Simulation summary

r2SCAN predicts that Zr₂PtSr₃O₉ (P2₁/c, monoclinic) has an atomic volume of 13.3 Å³/atom.
r2SCAN predicts that Al₅Co₂₄ (I4̄3m, cubic) has an atomic volume of 11.3 Å³/atom.
r²SCAN+D4 gives WSeS (P3̄m1, trigonal) an atomic volume of 19.5 Å³/atom.
r²SCAN+D4 predicts that ThTe₂ (Pnma, orthorhombic) has an atomic volume of 31.6 Å³/atom.
r²SCAN+rVV10 gives AlBa₂Se₃ (C2/m, monoclinic) an atomic volume of 34.1 Å³/atom.
r²SCAN+rVV10 gives Cu₂BiSbS₄ (P2₁/c, monoclinic) an atomic volume of 21.1 Å³/atom.
PBEsol gives BePt₄Ge₂Si (P2₁, monoclinic) an atomic volume of 14.7 Å³/atom.
r2SCAN predicts that Zr₃Ba₈Sb₄O₂₄ (Pm3̄m, cubic) has an atomic volume of 14.6 Å³/atom.
r2SCAN predicts that Mg₃P₂ (Ia3̄, cubic) has an atomic volume of 21.7 Å³/atom. Measurements on it find a volume of 21.65 Å³/atom (diffraction).
r2SCAN predicts that SnGe₂₅Si₁₄ (P4̄, tetragonal) has an atomic volume of 22.1 Å³/atom.
r²SCAN+rVV10 gives ScZrBi2 (Pmma) an atomic volume of 27.1 Å³/atom.
r2SCAN predicts that SrLa12Sn2MoO24 (P-1) has an atomic volume of 17.3 Å³/atom.
HSE06 gives ZnCdO₂ (R3̄m, rhombohedral) an atomic volume of 11.3 Å³/atom.
r2SCAN gives AlMoO4 (C2/m) an atomic volume of 9.8 Å³/atom.
r²SCANh predicts that ReW₇InSr₂₃N₃₂ (Cm, monoclinic) has an atomic volume of 19.2 Å³/atom.
r2SCAN gives ZnBe₃Ir₄ (P4/mmm, tetragonal) an atomic volume of 11.5 Å³/atom.
r²SCAN+D4 predicts that As₂Se₃ (C2/m, monoclinic) has an atomic volume of 24.4 Å³/atom. Experimentally, it has a volume of 23.13 Å³/atom (diffraction).
r²SCAN+rVV10 gives BaGe(BO3)2 (R-3) an atomic volume of 11.6 Å³/atom.
PBEsol predicts that Ti₂₉S₃₀ (Cm, monoclinic) has an atomic volume of 14.4 Å³/atom.
r2SCAN predicts that Ga₄BeLiAs₅ (I4̄, tetragonal) has an atomic volume of 20.3 Å³/atom.
r2SCAN predicts that Na4B2O5 (C2/c) has an atomic volume of 12.7 Å³/atom. In experiments on it, the volume is 11.42 Å³/atom (diffraction).
r2SCAN predicts that In₅Rh₆Li (P2/m, monoclinic) has an atomic volume of 16.0 Å³/atom.
HSE06 gives LaCs₃H₆ (Fm3̄m, cubic) an atomic volume of 28.7 Å³/atom.
r2SCAN predicts that NiY₃Sb₃ (P3m1, trigonal) has an atomic volume of 26.3 Å³/atom.
r2SCAN gives Bi₂Te₃O₁₂ (P3̄m1, trigonal) an atomic volume of 16.9 Å³/atom.
r2SCAN predicts that LaSb₃O₉ (P2₁/m, monoclinic) has an atomic volume of 12.9 Å³/atom. As measured, it has a volume of 13.25 Å³/atom (293 K, diffraction).
r2SCAN predicts that HgBe7Te8 (C2) has an atomic volume of 24.0 Å³/atom.
r²SCAN+rVV10 gives BiHfBa (I4/mmm, tetragonal) an atomic volume of 36.4 Å³/atom.
HSE06 gives Nb₃AgY₁₂O₂₈ (P2, monoclinic) an atomic volume of 13.1 Å³/atom.
r²SCAN+rVV10 gives BaSrLaIn5As6 (P3m1) an atomic volume of 29.0 Å³/atom.
r2SCAN gives Mg₂Li₂O₃ (R3̄m, rhombohedral) an atomic volume of 8.6 Å³/atom.
r2SCAN gives GdAsO4 (I41/a) an atomic volume of 12.1 Å³/atom.